Formula  Space group  Functional  Volume [Å³/atom]  lab value
dilithium carbonate (Li2CO3)  Imm2, #44  r²SCAN+rVV10  10  Li2CO3 (C2/c): volume 9.74 Å³/atom (diffraction)
lithium zirconium palladium arsenide Li2ZrPd2As2  R-3m, #166  r²SCAN  16  -
PbMn2O3(CO3)  R3, #146  r²SCAN+rVV10  12  -
HfBrCl2  Amm2, #38  r²SCAN+rVV10  27  -
BaCo2(PO4)2  P-3, #147  r²SCAN  15  volume 15.01 Å³/atom (diffraction)
cesium silver yttrium iodide Cs2AgYI6  Fm-3m, #225  r²SCAN  44  -
lithium mercury arsenide Li4HgAs2  P63/mmc, #194  r²SCAN  21  -
trichlorotriazine (C3N3Cl3)  C2/c, #15  r²SCAN+rVV10  17  C3N3Cl3 (Pmmn): volume 21.63 Å³/atom (diffraction)
calcium lead chloride Ca2PbCl6  P-6, #174  r²SCAN+rVV10  23  -
rubidium gold iodide Rb4Au3I7  C2/m, #12  PBE  68  -
cerium ditelluride (CeTe2)  P4/nmm, #129  PBE  31  -
KIrIn2  Cmcm  r²SCAN  27  -
zinc aluminum technetium sulfide ZnAl4TcS8  R-3m, #166  r²SCAN+rVV10  18  -
calcium manganese nitride CaMnN2  R-3m, #166  PBE  11  -
manganese iron titanium oxide MnFeTi2O6  P1, #1  r²SCAN+U  11  -
lithium copper vanadium oxide Li3Cu3V2O8  Pm, #6  r²SCAN  11  -
CoPd3Be4 intermetallic  P4/mmm, #123  r²SCAN  10  -
silver nickel fluoride Ag2NiF6  C2/m, #12  r²SCAN+U  13  -
Rb8LaFe intermetallic  Cmcm, #63  r²SCAN  74  -
Si(NH3)H2I2  Pmn21  r²SCAN+D4  20  -
platinum indium arsenide Pt5InAs  P4/mmm, #123  PBE  17  -
lithium iron telluride LiFeTe2  I-42d, #122  r²SCAN+rVV10  29  -
BaInO2F  Pmma  r²SCAN  15  -
CrTcO4  P21/c  r²SCAN+U  10  -
cadmium silicon diarsenide (CdSiAs2)  C222, #21  r²SCAN  24  -
AcRhTe  P213  r²SCAN  28  -
nickel titanium oxide (NiTiO3)  Imm2, #44  r²SCAN+U  11  NiTiO3 (R-3): volume 10.11 Å³/atom (diffraction)
Pb2Bi2O4S  Cmmm  rev-vdW-DF2  22  -
CsMgSb  P4/nmm  r²SCAN+rVV10  36  -
Cs2LiGdBr6  Fm-3m  PBE  36  -
Hg2As3Br  C2/c  r²SCAN+D3  25  -
Ag2BiTeI3  Pm, #6  r²SCAN+rVV10  35  -